Simulation summary

Ga4PAs3 (space group Cm) was studied in HSE06 hybrid DFT, where its calculated largest eigenvalue gap in the neighborhood of the Fermi level equals 1.686 eV and its calculated E_LUMO − E_HOMO equals 1.686 eV. In the lab, Ga4PAs3 (alloy, F-43m) shows a band gap of 1.72 eV (film, photoluminescence).
Within AM05, BaLa2O2 (101) (space group I4/mmm, no. 139) (film thickness 12.2 Å) is found to have a DOS near EF (about ±0.2 eV) of 0.929 states/eV per atom.
Within r2SCAN meta-GGA, a (001)-oriented film of Y2GeSb (thickness t ≈ 8 Å (ordered-cell indices), Sc substitution at the outermost Y sites) is found to have a calculated bandgap of 0.00 eV.
Within HSE06 hybrid DFT, Pb5S2SeTe2 (space group Imm2, no. 44) is found to have a cell parameter a of 4.380 Å, a unit-cell parameter b of 6.281 Å, a c of 22.04 Å, a theoretical density of 7.854 g/cm^3, an average nearest-neighbor distance of 3.037 Å and a shortest interatomic distance d_min of 2.968 Å.
Within DFT (PBEsol), a (010)-oriented film of Co2Ni3As2 (thickness t ≈ 11 Å (ordered-cell indices), Ru substitution at the outermost Co sites) is found to have a DOS near EF (about ±0.2 eV) of 1.046 states/eV per atom.
Within optB86b-vdW, Ti2TaSi6 (001) (space group C222, no. 21) (film thickness 19.6 Å) is found to have a calculated bandgap of 0.00 eV.
A neutral Ca vacancy in CaY2Pd (space group P4/mmm) (32-atom cell) was studied in HSE06 hybrid DFT, where its DOS near EF (about ±0.4 eV) equals 0.807 states/eV per atom.
Within HSEsol, Hf6MnAs2 (space group P31m, no. 157) is found to have a DOS near EF (about ±0.4 eV) of 0.439 states/eV per atom, a degree of spin polarisation around EF of -6.39 % and a largest atomic spin magnetic moment of 2.872 μ_B.
Within r²SCAN+SOC, a neutral Pd-on-Sb antisite (site 3 of 3) in Sr2PdPt3Sb4 (space group P-4m2) (30-atom cell) is found to have a DOS near EF (about ±0.4 eV) of 0.448 states/eV per atom.
LaIrIn4 (space group Pmma) was studied in HSE06 hybrid DFT, where its DOS near EF (about ±0.4 eV) equals 0.312 states/eV per atom.
Within DFT (PBEsol), HfCrP (space group P-62m, no. 189) is found to have a V/N of 13.9 Å³ per atom.
Within r2SCAN meta-GGA, InGaS2 (space group I4/mcm) is found to have a DOS near EF (about ±0.4 eV) of 0.093 states/eV per atom.
Within DFT (PBEsol), PdCuZnAl (space group F-43m, no. 216) is found to have a formation energy per atom of -0.46 eV/atom.
Within HISS, BaAu2SnS4 (010) (space group I222, no. 23) (film thickness 7.7 Å) is found to have an electron affinity χ of 3.80 eV.
A neutral B interstitial defect in In3S4 (space group P-1, no. 2) (35-atom supercell) was studied in r²SCAN+D3(BJ), where its DOS near EF (about ±0.4 eV) equals 0.140 states/eV per atom.
Within r2SCAN meta-GGA, Mo substituting for Cu in Cu2HgSnTe4 (space group I-42m) (1 in 8) (remark: doubtful) is found to have an energy of substitution of 2.37 eV.